Calculated properties

NiCo6Al in P4/mmm | MACE-MPA-0 (machine-learned potential) | volume 11 Å³/atom
CoPdAu2In in P3m1, uniaxially strained by -2% along [0001] | PET-OMat-S (machine-learned potential) | volume 18 Å³/atom
In3Al3As4P2 in Cm, at 1 GPa | DFT-r2SCAN | volume 24 Å³/atom
Mn2AgSnS4 in I-4 | DFT-PBEsol | volume 22 Å³/atom
LiSc2BiO6 in R3, (0001) plane strained biaxially by -0.75% | PET-OMAD-S (machine-learned potential) | volume 12 Å³/atom
Mg3P2 in C2/m, (001) plane strained biaxially by -0.8% | DFT-HSE06 | volume 20 Å³/atom [measured: unstrained Mg3P2 (Pn-3m): volume 20.75 Å³/atom (diffraction)]
La2Pt3Hg3 in Amm2, (001) plane strained biaxially by -0.8% | PET-OMAD-S (machine-learned potential) | volume 22 Å³/atom
Ga4PAsSb2 in Amm2, under 1 GPa pressure | MACE-MPA-0 (machine-learned potential) | volume 25 Å³/atom